Compound, Symmetry, System, experiment, Method, Remark, Result
Hf6TeSe3, Amm2, -, -, optB88-vdW, -, electronic DOS in a window of about ±0.4 eV centered on the Fermi energy 0.426 states/eV per atom
LiZrSe2 (lithium zirconium selenide), P-3m1, -, -, AM05+SOC, -, electronic DOS in a window of about ±0.4 eV centered on the Fermi energy 0.410 states/eV per atom
Ru-Cu-Al compound Ru2CuAl9, P-3m1, -, -, r2SCAN-L, -, electronic DOS in a window of about ±0.4 eV centered on the Fermi energy 0.348 states/eV per atom
L12 Cu3Pt, -, -, -, r2SCAN, -, electronic DOS in a window of about ±0.4 eV centered on the Fermi energy 0.436 states/eV per atom; Γ-point frequency of the computational cell's topmost phonon branch 248.6 cm-1
AgBaCaIrN, Imma, -, -, HSE06, -, electronic DOS in a window of about ±0.4 eV centered on the Fermi energy 0.343 states/eV per atom; Γ-point frequency of the computational cell's topmost phonon branch 828.2 cm-1; mixing energy relative to Ba2IrAgN and Ca2IrAgN in the P4/mmm structure 62.10 meV atom⁻¹
AgAu2F2S, Immm, -, -, PBEsol, -, electronic DOS in a window of about ±0.4 eV centered on the Fermi energy 0.173 states/eV per atom; Γ-point frequency of the computational cell's topmost phonon branch 338.8 cm-1
Mn-Co-Bi compound MnCo2Bi, Immm, -, -, PBEsol, -, electronic DOS in a window of about ±0.4 eV centered on the Fermi energy 0.548 states/eV per atom; spin polarization ratio near the Fermi energy -1.80 %; Γ-point frequency of the computational cell's topmost phonon branch 221.7 cm-1; max. atomic spin moment m_s 3.509 Bohr magnetons
Sc-Co-Pd compound Sc3Co2Pd, P4/mmm, -, -, PBEsol+SOC, -, electronic DOS in a window of about ±0.4 eV centered on the Fermi energy 0.574 states/eV per atom; max. atomic spin moment m_s 0.701 Bohr magnetons; maximum on-site orbital magnetic moment (absolute value) 0.036 Bohr magnetons
antiperovskite Mn3SnN, Pm-3m, -, "ordered moment 2.5 μB (powder, for Mn, 250 K, neutron diffraction)", HSE06, -, electronic DOS in a window of about ±0.4 eV centered on the Fermi energy 0.323 states/eV per atom; spin polarization ratio near the Fermi energy 38.20 %; max. atomic spin moment m_s 4.217 Bohr magnetons
CuGeSb, P2_13, -, -, r2SCAN, doubtful, electronic DOS in a window of about ±0.4 eV centered on the Fermi energy 0.406 states/eV per atom
CoCuCrS4, P222, -, -, BEEF-vdW, -, electronic DOS in a window of about ±0.4 eV centered on the Fermi energy 0.467 states/eV per atom; spin polarization ratio near the Fermi energy -73.51 %; Γ-point frequency of the computational cell's topmost phonon branch 458.6 cm-1; max. atomic spin moment m_s 1.638 Bohr magnetons
In3Pd3Pt3Sc2Zr, Imm2, "+2% (100) biaxial strain, out-of-plane dimension fixed", -, r2SCAN, -, electronic DOS in a window of about ±0.4 eV centered on the Fermi energy 0.502 states/eV per atom; strain energy 13.89 meV atom⁻¹; mean biaxial stress (tension positive) 5.958 GPa
TaNb2Si2 (tantalum niobium silicide), P4/mbm, -, -, MS1, -, electronic DOS in a window of about ±0.4 eV centered on the Fermi energy 0.515 states/eV per atom
RuGe (ruthenium germanide), Pnma, -, -, rVV10, -, electronic DOS in a window of about ±0.4 eV centered on the Fermi energy 0.870 states/eV per atom
InScCu2, Immm, -, -, HSE06, -, electronic DOS in a window of about ±0.4 eV centered on the Fermi energy 0.275 states/eV per atom
TaVN2 (tantalum vanadium nitride), P31m, cell parameters taken from TaNbN2, -, r2SCAN, doubtful, electronic DOS in a window of about ±0.4 eV centered on the Fermi energy 0.280 states/eV per atom
OS8W3, Cmmm, under 8 GPa pressure, -, AM05, -, electronic DOS in a window of about ±0.4 eV centered on the Fermi energy 0.544 states/eV per atom
RbTaF3 (rubidium tantalum fluoride), Pm-3m, -, -, MS-PBEl, "doubtful: a missing or small moment may come from starting with too little spin, or none", electronic DOS in a window of about ±0.4 eV centered on the Fermi energy 0.974 states/eV per atom
CSi5, P-6m2, -, -, AM05, -, electronic DOS in a window of about ±0.4 eV centered on the Fermi energy 0.137 states/eV per atom
Ta-Nb-Au compound Ta2Nb2Au, C2/m, -, -, LDA, -, electronic DOS in a window of about ±0.4 eV centered on the Fermi energy 0.938 states/eV per atom
BaSr3Ni4Si4 (barium strontium nickel silicide), I4mm, under 4 GPa pressure, -, vdW-DF-cx, -, electronic DOS in a window of about ±0.4 eV centered on the Fermi energy 0.696 states/eV per atom
AlIn5N3P3, P3m1, -, -, WC, -, electronic DOS in a window of about ±0.4 eV centered on the Fermi energy 0.068 states/eV per atom
Ta-Mn-Ru compound TaMnRu2, P4/mmm, -, -, PBEsol, -, electronic DOS in a window of about ±0.4 eV centered on the Fermi energy 0.599 states/eV per atom; spin polarization ratio near the Fermi energy 36.01 %; max. atomic spin moment m_s 3.315 Bohr magnetons
TiMo5Al2C4 (titanium molybdenum aluminum carbide), P3m1, cell parameters taken from TiNb5Al2C4, -, mBEEF, -, electronic DOS in a window of about ±0.4 eV centered on the Fermi energy 0.695 states/eV per atom
NbSe2 (niobium(IV) selenide), R-3m, -, -, HSE06+D3(BJ), -, electronic DOS in a window of about ±0.4 eV centered on the Fermi energy 0.428 states/eV per atom; Γ-point frequency of the computational cell's topmost phonon branch 339.5 cm-1
NP2W3, R32, -, -, PBEsol, -, electronic DOS in a window of about ±0.4 eV centered on the Fermi energy 0.556 states/eV per atom; G_H 96.90 GPa; Hill Young's modulus E_H 261.0 GPa; Γ-point frequency of the computational cell's topmost phonon branch 438.5 cm-1; mixing energy relative to WN and WP in the P-6m2 structure 231.0 meV atom⁻¹; Poisson's ratio ν_H in the Hill approximation 0.347
HfVN2 (hafnium vanadium nitride), P-6, -, -, rev-vdW-DF2, -, electronic DOS in a window of about ±0.4 eV centered on the Fermi energy 0.631 states/eV per atom
Ag-Cu-Ga compound AgCuGa4, P4/mmm, -, -, PBEsol, -, electronic DOS in a window of about ±0.4 eV centered on the Fermi energy 0.293 states/eV per atom
BaLaAu4, Cmmm, -, -, r2SCAN, -, electronic DOS in a window of about ±0.4 eV centered on the Fermi energy 0.563 states/eV per atom
Hf3Al2B4, R32, -, -, OFR2, -, electronic DOS in a window of about ±0.4 eV centered on the Fermi energy 0.135 states/eV per atom
Hf-Ti-Mo-Pt compound Hf3TiMo2Pt2, I4mm, -, -, r2SCAN, -, electronic DOS in a window of about ±0.4 eV centered on the Fermi energy 0.627 states/eV per atom; Γ-point frequency of the computational cell's topmost phonon branch 256.9 cm-1; mixing energy relative to Hf2MoPt and Ti2MoPt in the P4/mmm structure 15.34 meV atom⁻¹
La-Pt-Al compound LaPt3Al2, P6/mmm, -, -, OFR2, -, electronic DOS in a window of about ±0.4 eV centered on the Fermi energy 0.423 states/eV per atom